{"compound": "CdSrBaAs2", "space_group": "No. 36", "system": "biaxially strained by -3% in the (001) plane", "method": "HSEsol", "calculated bandgap energy [eV]": 1.2}
{"compound": "Ta2ZrWGe2", "space_group": "No. 107", "system": "constrained to the HfZrTa2Ge2 lattice", "method": "GGA-PBEsol", "remark": "without LO-TO splitting", "highest phonon wavenumber at q = 0 (without LO–TO splitting) [cm-1]": 249}
{"compound": "Cd3Zn5S5Se3", "space_group": "P3m1", "system": "on the lattice of Mg3Zn5S5Se3", "method": "GGA-PBEsol", "wavenumber of the lowest-lying optical phonon at the Brillouin zone centre (negative if imaginary) [cm-1]": 22.21}
{"compound": "Cu4W", "space_group": "No. 166", "method": "HISS", "calculated bandgap energy [eV]": 0.0}
{"compound": "Pb3MgS2Se2", "space_group": "No. 166", "method": "BEEF-vdW", "electron effective mass m* [m₀]": 0.27}
{"compound": "PdKRbBr4", "space_group": "No. 47", "method": "LDA", "cell volume per atom [Å³ per atom]": 32}
{"compound": "Sn2Ni5MnN2", "space_group": "No. 139", "method": "WC", "remark": "doubtful: it includes the strain energy of another functional's geometry", "formation energy [eV atom⁻¹]": -0.2}
{"compound": "BiNiBaO6", "space_group": "No. 149", "method": "r2SCAN+rVV10", "magnetic moment [μB/atom]": 0.1}
{"compound": "Al3Cu2NiZr3", "space_group": "No. 189", "method": "MACE-MPA-0 (machine-learned potential)", "K0 [GPa]": 120}
{"compound": "Zn4PdY", "space_group": "No. 160", "method": "HSE", "wavenumber of the lowest-lying optical phonon at the Brillouin zone centre (negative if imaginary) [cm-1]": 70.46}
{"compound": "PtS", "space_group": "P42/mmc", "system": "-1% uniaxial strain along [100]", "method": "WC", "strain-induced change in total energy [meV/atom]": 0.959, "uniaxial tensile stress (negative in compression) [GPa]": -1.498}
{"compound": "ZrPt2", "space_group": "I4/mmm", "method": "HISS", "calculated bandgap energy [eV]": 0.0}
{"compound": "NbTaSrBa3O9", "space_group": "No. 156", "method": "GGA-PBEsol", "formation energy [eV atom⁻¹]": -3.0}
{"compound": "stannite-type ZnCu2SiS4", "method": "r²SCAN", "electron effective mass m* [m₀]": 0.24}
{"compound": "PdSe2", "space_group": "Pbca", "method": "rev-vdW-DF2", "cell volume per atom [Å³ per atom]": 21, "observed": "volume 21.20 Å³/atom (diffraction)"}
{"compound": "ZrCu2MgTe4", "space_group": "No. 121", "method": "HSE", "cell volume per atom [Å³ per atom]": 30}